compound, space group, functional, result, measured
(101̄1)-oriented ZnAl surface, "R3̄m, no. 166", r2SCAN+D4, work function φ 4.2 eV, -
rock-salt VN, Fm-3m, r2SCAN meta-GGA, mean atomic volume 9 Å3/atom, "volume 8.82 Å³/atom (293 K, diffraction)"
CsAuSe, "Cmcm, no. 63", HSE06 with spin-orbit coupling, "E_inv (HSE06, negative for inverted bands) 2.88 eV; bandgap calculated using HSE06 with SOC 2.53 eV; topologically nontrivial band gap calculated with HSE06 0.00 eV", -
Sr2NiIr2, P4/mbm, "r2SCAN, with independent particles", imaginary part of the film's refractive index at 193 nm 1.77; real part of the film's complex refractive index at 193 nm 1.05; film thickness required to reach an optical density of 3 at 193 nm 64 nm, -
Cu2NiO3, Pmmn, Boltzmann equation in r2SCAN+U, r2SCAN+U average phonon linewidth-to-frequency ratio at 300 K 1.6 %, -
Ca2Ti3O8, C2/m, r2SCAN+rVV10, modulus of rigidity (G) 59 GPa; E 155 GPa, -
CoIn, "P6/mmm, no. 191", r2SCAN meta-GGA, formation energy per atom 0.0 eV atom⁻¹, -
AgGaGeS₄, "P1, no. 1", r2SCAN meta-GGA, formation energy per atom -0.5 eV atom⁻¹, -
SrCu₂O₃, "Cmmm, no. 65", r2SCAN+U, "thermal-conductivity-weighted median phonon mean free path Λ_50 at 300 K (Boltzmann transport, r2SCAN with Hubbard U) 18.5 nm; relative weight of four-phonon processes in the scattering of heat-conducting phonons at 300 K (r2SCAN+U Boltzmann transport) 7.0 %", -
brownmillerite Ca₂Al₂O₅, -, r2SCAN meta-GGA, r2SCAN Boltzmann-transport lattice thermal conductivity κ_l along the best-conducting direction at 300 K 6.20 W/(m·K), -
W2CoB2, Immm, "Eliashberg theory (on r2SCAN's linear response, with PBEsol's spin-orbit correction)", "λ_ep⟨(ħω)²⟩ 543.7 meV²; r2SCAN logarithmically averaged phonon energy ħω_log, with the spin-orbit coupling correction if any 29.2 meV", -
Fe2P-type Pd₂Ge, -, "r2SCAN, from the optical spectrum", ħω_p (Drude) 4.89 eV, -